Computed values

compound; space group; functional; result; expt.
triclinic C₈H₈Cu₃Na₂O₁₆; P-1; r²SCAN+rVV10; cell volume per atom 11.1 A^3/atom; volume 11.77 Å³/atom (293 K, diffraction)
orthorhombic SrCaSn₂; Pmc2₁; r2SCAN; "average QTAIM charge of Sr 1.32 e; average QTAIM charge of Ca 1.37 e; average QTAIM charge of Sn -1.34 e"; -
orthorhombic Y₂IrP; Amm2; r2SCAN; absorptive part ε_2 of the interband dielectric function averaged from 800 to 2500 nm 25; -
tetragonal Zr₃Pd₂In; P4/mmm; r2SCAN; "shortest Zr–Pd distance 2.82 Å; shortest Zr–In distance 3.14 Å"; -
trigonal Tl₂OsF₆; P-3m1; r2SCAN; "E above hull 11 meV/atom; cohesive energy 3.94 eV atom⁻¹; mass per unit volume 7.98 g cm⁻³; ΔE_f with SOC -1.947 eV atom⁻¹"; -
AgNiTe2; R-3m; r2SCAN; "imaginary part of the interband dielectric function at 3 eV 8.6; imaginary part of the interband dielectric function at 5 eV 5.9"; -
orthorhombic NiIr₅; Cmmm; r²SCAN with spin–orbit coupling; "MAE density 0.054 MJ/m³; magnetocrystalline energy 0.028 meV per magnetic atom; spin contribution to the magnetization 0.19 T"; -
orthorhombic Mg₄RhSn₂; Cmmm; r2SCAN; ΔH_f -0.27 eV atom⁻¹; -